DFT results

Compound & Space group & System & Theory & Remark & Calculated band gap [eV] & observed \\
\hline
orthorhombic Ti$_{2}$SnBaO$_{6}$ & Imm2, orthorhombic & - & GGA-PBEsol & - & 1.4 & - \\
trigonal AlGaInAs$_{3}$ & P3m1, trigonal & - & PBE+SOC & - & 0.0 & - \\
tetragonal MoWO$_{6}$ & P4/mmm, tetragonal & under 2.5 GPa pressure & r2SCAN meta-GGA & - & 0.2 & - \\
monoclinic ZnCd$_{2}$MgO$_{4}$ & Pm, monoclinic & under uniaxial strain of +1% in the [001] direction & HSE06@PBE & - & 2.0 & - \\
orthorhombic SnCu$_{6}$Sb & Pmm2, orthorhombic & uniaxially strained by +3% along [001], zero transverse strain & r2SCAN meta-GGA & - & 0.0 & - \\
Janus PtSSe & P3m1, trigonal & 50% unlike-species pairs, P3m1 ordering & DFT-LDA & - & 0.0 & - \\
cubic HfO2 & Fm-3m & - & HSE06 hybrid DFT & - & 5.3 & HfO2 (monoclinic, P21/c): band gap 5.8 eV \\
ZrHfS$_{4}$ & - & 2D sheet, +3% in-plane biaxial strain & GGA-PBE & - & 1.4 & - \\
tetragonal InCuSb & I4mm, tetragonal & - & rev-vdW-DF2 & - & 0.0 & - \\
tetragonal Hf$_{3}$ZrO$_{8}$ & I$\bar{4}$2d, tetragonal & - & MS2 & - & 4.4 & - \\
RbCdBr3 & Pm-3m & - & GW (G₀W₀@PBE) & - & 2.0 & - \\
rhombohedral CeSrH$_{6}$ & R$\bar{3}$m, rhombohedral & [0001]–[1$\bar{1}$00] shear strain: +2.25% & GGA-PBEsol & - & 0.0 & - \\
cubic InAu$_{4}$Y & F$\bar{4}$3m, cubic & - & RPBE & - & 0.0 & - \\
TlGaSeTe & P63mc & - & PBE+D3 & - & 0.0 & - \\
orthorhombic NbCrS$_{4}$ & Cmmm, orthorhombic & FM state & HSE06 hybrid DFT & - & 0.0 & - \\
Ga3AsP2O12 & C2 & +1.6% biaxial strain in the (100) plane & r2SCAN meta-GGA & - & 4.6 & - \\
tetragonal Ti$_{4}$CaSrBa$_{2}$O$_{12}$ & I4/mmm, tetragonal & (110) in-plane biaxial strain of +2%, no out-of-plane cell relaxation & r2SCAN+rVV10 & - & 2.1 & - \\
L12 MnPd3 & Pm-3m & - & GGA-PBEsol & - & 0.0 & - \\
trigonal mercury selenide & P3$_{2}$21, trigonal & - & GW (G₀W₀@PBE) & - & 2.0 & HgSe (F-43m): band gap 0.0 eV (zero-gap material) \\
orthorhombic Mo$_{4}$WC$_{5}$ & Amm2, orthorhombic & - & GGA-PBEsol & - & 0.0 & - \\
tetragonal HgBrI & P$\bar{4}$m2, tetragonal & cell parameters taken from HgClI & DFT-LDA & doubtful: it relaxed to a cell whose proportions differ from the given one's by over 8% & 0.8 & unstrained HgBrI (alloy, Cmc21): band gap 2.7 eV (approximate absorption edge from UV-vis diffuse reflectance) \\
orthorhombic Sn$_{2}$Au$_{2}$CoIn & Immm, orthorhombic & - & GGA-PBEsol & - & 0.0 & - \\
cubic Cs3Sb & Fm-3m & +2.4% uniaxial strain along [110] & GW (G₀W₀@PBEsol) & - & 1.6 & unstrained Cs3Sb (DO3, Fm-3m): band gap 1.6 eV \\
monoclinic NiCo$_{4}$Si$_{10}$ & C2/m, monoclinic & under uniaxial strain of -1.2% in the [010] direction & optB88-vdW & - & 0.0 & - \\